Simulation summary

With DFT-HSE06, we obtain for Li3NbO4 (Pmn21) a volume of 11 Å³/atom. Experimentally, Li3NbO4 (C2/m) has a volume of 9.48 Å³/atom (300 K, diffraction).
Calculations on AlCoO4 (Cmmm, no. 65) with MACE-MPA-0 (machine-learned potential) yield a volume of 9 Å³/atom.
Calculations on Hf4NiSn (P4/mcc, no. 124) with SevenNet-0 (machine-learned potential) yield a volume of 20 Å³/atom.
With rigid-ion Morse (force field), we obtain for BaAl2O4 (C2) a volume of 15 Å³/atom. When BaAl2O4 (P6322) is measured, the volume is 14.88 Å³/atom (diffraction).
With SevenNet-l3i5+D3(BJ) (machine-learned potential), we obtain for AsCl6Li2Rb (R-3, no. 148) a volume of 27 Å³/atom.
With EAM (force field), we obtain for Au2PdTi (Pmmn, no. 59) a volume of 17 Å³/atom.
With DFT-PBEsol, we obtain for Ba4CaO6Sr (C2/m, no. 12) a volume of 19 Å³/atom.
Calculations on Cd3HgMgSeTe4 (Cm, no. 8) with DFT-PBEsol yield a volume of 33 Å³/atom.
Calculations on AgO2PS2Zn (C2, no. 5) with DFT-HSE06 yield a volume of 18 Å³/atom.
Calculations on Ge4MoNbSi8W4 (Amm2, no. 38) with DFT-r2SCAN yield a volume of 14 Å³/atom.
With PET-OMAD-S (machine-learned potential), we obtain for HfTi2Ge2 (P4/mbm) a volume of 16 Å³/atom.
With r2SCAN+D3(BJ), we obtain for BiS8Sb3 (Cm, no. 8) a volume of 24 Å³/atom.